Computed values

| Compound | Space group | Case | Functional | Remark | Result | expt. |
|---|---|---|---|---|---|---|
| monoclinic Mo5Ru3Ni2 | Cm, monoclinic | - | PBEsol | - | average volume per atom 13.8 Å^3/atom | - |
| zinc-blende cadmium selenide | - | - | GLLB-SC | - | directional harmonic mean hole mass ⟨1/mh*⟩⁻¹ 0.233 m_0 | CdSe (P63mc): hole mass = 0.6 m_e |
| rhombohedral AlTi2NbN4 | R3m, rhombohedral | - | TPSS | - | density of states within about 0.2 eV of the Fermi energy 0.288 states/eV per atom | - |
| rhombohedral strontium subnitride | R-3m, rhombohedral | using the Ca2N cell parameters | LDA | - | density of states within about 0.2 eV of the Fermi energy 0.366 states/eV per atom; average electron speed at the Fermi level 4.084 10⁵ m/s | - |
| orthorhombic silver gallium selenide | Ibam, orthorhombic | - | r2SCAN+D3(BJ) | - | electron band mass 0.36 m_0 | - |
| orthorhombic CaCuO2 | Cmmm, orthorhombic | pressurized to 12 GPa | r2SCAN | - | density of states within about 0.2 eV of the Fermi energy 0.261 states/eV per atom | - |
| hexagonal CsKPdSi2 | P-6m2, hexagonal | - | r2SCAN | - | Hill-averaged shear modulus GH 8.51 GPa; E_VRH 22.36 GPa; Hill-averaged Poisson ratio 0.313 | - |
| monoclinic ordered Ga0.875Al0.125N | Cm, monoclinic | pressurized to 6 GPa | HSE06@PBE | - | calculated smallest direct gap 3.646 eV | - |
| monoclinic SbAs3Te6 | P21/m, monoclinic | - | TM | - | calculated energy gap 0.44 eV | - |
| orthorhombic ScTiRu | Pmmm, orthorhombic | - | r2SCAN | - | density of states within about 0.4 eV of the Fermi energy 0.849 states/eV per atom | - |
| orthorhombic ordered ZnS0.25Se0.75 | Pmm2, orthorhombic | - | HSE06 | - | calculated energy gap 2.47 eV | - |
| tetragonal Ba3LaAg4 | P4/mmm, tetragonal | - | HSE06 | - | density of states within about 0.2 eV of the Fermi energy 0.713 states/eV per atom | - |
| ScAgHfSe4 | Imma | - | MACE-MPA-0+D3(BJ) (machine-learned potential) | - | Hill-averaged shear modulus GH 14.43 GPa; E_VRH 40.21 GPa; Hill-averaged Poisson ratio 0.393; polycrystalline P-wave velocity 3.624 km/s; shear sound speed (polycrystalline) 1.521 km/s; Debye temperature ΘD from the average sound velocity 176.1 K | - |
| monoclinic hafnium trisulfide | P21/m, monoclinic | uniaxial strain ε = +1.5% along [100] | LDA | - | elastic strain energy 1.641 meV/atom; σ (uniaxial, tension positive) 1.808 GPa | - |
| tetragonal Mn3Si4 | I4/mmm, tetragonal | FM ordering | PBEsol | - | enthalpy of formation -0.50 eV/atom | - |
| tetragonal VRuCoAl | P4mm, tetragonal | - | PBEsol | - | magnetization M 0.25 μB per atom | - |
| NbVO5 | Cc | +2% uniaxial strain along [010] | r2SCAN | doubtful | electron band mass 1.92 m_0 | - |
| LiHf2N3 | P-3m1 | - | PET-OMAD-S+D3(BJ) (machine-learned potential) | - | lowest ω_opt(Γ) (< 0 if imaginary) 75.81 cm-1 | - |
| monoclinic gadolinium stannate | C2/m, monoclinic | - | rigid-ion Morse (force field) | without LO-TO splitting | top zone-centre optical mode 875 cm-1 | Gd2Sn2O7 (Fd-3m): highest zone-centre phonon = 741 cm⁻¹ (Raman) |
| tetragonal MnCu5As | P4/mmm, tetragonal | pressurized to 20 GPa | r2SCAN+rVV10 | - | magnetization M 0.61 μB per atom | - |
| trigonal ordered CdS0.25Te0.75 | P3m1, trigonal | - | HSE06 | - | calculated energy gap 1.14 eV | - |
| orthorhombic potassium aluminate | - | (001)-plane biaxial strain: +0.8% | PBEsol | without LO-TO splitting | top zone-centre optical mode 891 cm-1 | - |
| orthorhombic Ag2HgSiS4 | Pmn21, orthorhombic | (001)-plane biaxial strain: -4.5% | MACE-MPA-0 (machine-learned potential) | - | average volume per atom 22.0 Å^3/atom | - |
| tetragonal YTaN2O | P4mm, tetragonal | - | HSE06 | - | calculated energy gap 2.40 eV | YTaN2O (alloy, Pnma): band gap = 2.1 eV (diffuse reflectance) |